Computed values

the magnesium zinc sulfide MgZn3S4 (P-43m) was studied in DFT-PBE, where its theoretical band gap equals 2.27 eV. As measured, Zn0.75Mg0.25S (alloy, P63mc) has a band gap of 3.95 eV (film, 300 K, optical transmission).